First-principles data

r²SCAN+D3(BJ) run on Zr2Ti2Ag (Cmmm), 1 + 1 superlattice finished: atomic volume = 19 Å^3/atom
PBEsol+DMFT run on ZnAuPtNi (#123), (2,2) superlattice finished: maximum PM-phase persistent d-shell moment = 0.480 μB, highest instantaneous on-site magnetic moment of the d electrons = 1.048 μB, quasiparticle mass enhancement = 2.006
vdW-DF2 run on MoCrP2 (#164), (3,3) superlattice (remark: doubtful: it includes the strain energy of another functional's geometry) finished: heat of formation = -0.2 eV/atom
GGA-PBEsol run on Mg4La6GaSn (Cmmm), 2 + 2 superlattice finished: calculated density = 5.353 g/cm^3, average nearest-neighbour interatomic distance = 3.286 Å, a = 5.439 Å, unit cell dimension b = 16.41 Å, c = 15.56 Å, average bond length from Sn to its 12 closest atoms = 3.543 Å
PBEsol+SOC run on Na2TiCrSe4 (P2/m) finished: net magnetic moment μ = 0.5 μ_B/atom
r²SCAN run on Ru2BC (#187), (4,4) superlattice finished: D(E) averaged from about 0.4 eV below to about 0.4 eV above EF = 0.369 states/eV per atom
MS1 run on Ti2As (I4/mmm) finished: D(E) averaged from about 0.4 eV below to about 0.4 eV above EF = 0.674 states/eV per atom
GGA-PBEsol run on Pt3Al3Co2Rh4 (#65), (2,2) superlattice finished: net magnetic moment μ = 0.3 μ_B/atom
HSE run on LaYAl2O6 (P4/mmm), 1 + 1 superlattice finished: calculated band-gap energy = 4.6 eV
TM run on Sc4Au2TlCd (P4/mmm), 2 + 2 superlattice (remark: doubtful: it includes the strain energy of another functional's geometry) finished: heat of formation = -0.5 eV/atom
HSE run on Cu2SrO2 (#141) finished: electron effective mass m* = 0.36 m₀
PET-OMAD-S (machine-learned potential) run on BiAu2In (#38) finished: Debye temperature from elastic constants = 125.1 K
GGA-PBEsol run on In2Al2CuNiCo2 (#6), (2,2) superlattice finished: calculated density = 8.064 g/cm^3, average nearest-neighbour interatomic distance = 2.483 Å, a = 8.511 Å, unit cell dimension b = 2.951 Å, c = 8.587 Å, angle between the a and c axes of the conventional cell = 90.13 deg
GGA-PBEsol run on Na2RhSbSe4 (P2/m), 1 + 1 superlattice finished: incompressibility = 45 GPa
r²SCAN run on PbSnIn4Zn2Sr2 (#99), (1,1) superlattice (remark: doubtful: the k-mesh, or the interpolation on it, may be too coarse) finished: a = 4.784 Å, c = 11.82 Å, average nearest-neighbor distance for tin atoms = 2.640 Å, average nearest-neighbor distance for lead atoms = 2.715 Å
GGA-PBEsol run on wurtzite GaP (P63mc) finished: atomic volume = 20 Å^3/atom [experimental value: GaP (F-43m): volume = 20.24 Å³/atom (diffraction)]
r²SCAN run on RuCoFeGe (#156), (3,3) superlattice finished: net magnetic moment μ = 1.3 μ_B/atom [experimental value: RuCoFeGe (F-43m): saturation moment per atom = 1.25 μB (5 K, isothermal magnetisation)]
LDA run on Fe3Co3Ni2 (P2/c), 2 + 2 superlattice finished: net magnetic moment μ = 1.6 μ_B/atom
GGA-PBEsol run on ordered LiLuPdSi0.5Ge0.5 (#160), (1,1) superlattice finished: electron effective mass m* = 0.38 m₀
vdW-DF run on Ti4GeB2P (#187) finished: D(E) averaged from about 0.4 eV below to about 0.4 eV above EF = 0.478 states/eV per atom
LDA run on GaAlTiCd (#47), (3,3) superlattice finished: D(E) averaged from about 0.4 eV below to about 0.4 eV above EF = 0.410 states/eV per atom
GGA-PBEsol run on AuCuNi6 (#13), (2,2) superlattice finished: heat of formation = 0.1 eV/atom
GGA-PBEsol run on Co4Al4GaGe (P-3m1), 1 + 1 superlattice finished: heat of formation = -0.4 eV/atom
r²SCAN run on GaZnLiRh (#6), (1,1) superlattice finished: calculated density = 7.427 g/cm^3, average nearest-neighbour interatomic distance = 2.477 Å, a = 4.937 Å, unit cell dimension b = 4.201 Å, c = 5.320 Å, angle between the a and c axes of the conventional cell = 96.94 deg
GGA-PBEsol run on ZrScCu4Ag6 (Pmn21), 2 + 2 superlattice finished: atomic volume = 16 Å^3/atom
r²SCAN run on VAg2 (C2/m) finished: average bond length from Ag to its 12 closest atoms = 2.874 Å
HSE run on SrHg4As2 (#166) finished: calculated band-gap energy = 0.0 eV
r²SCAN run on PbSn2GaIr4 (#187), (2,2) superlattice finished: calculated density = 13.88 g/cm^3, average nearest-neighbour interatomic distance = 2.655 Å, a = 3.957 Å, c = 22.64 Å, average bond length from Pb to its 6 closest atoms = 2.739 Å, average bond length from Ga to its 6 closest atoms = 2.620 Å
r²SCAN run on SnFeTaLi (#216) finished: atomic volume = 14 Å^3/atom
TM run on RuFe3 (#194) (remark: doubtful: it includes the strain energy of another functional's geometry) finished: heat of formation = 0.2 eV/atom
BEEF-vdW run on BiAu4In2Sb (#38), (1,1) superlattice finished: calculated band-gap energy = 0.0 eV
SOGGA run on V2Ru3Ir3 (R-3m), 2 + 2 superlattice finished: atomic volume = 13 Å^3/atom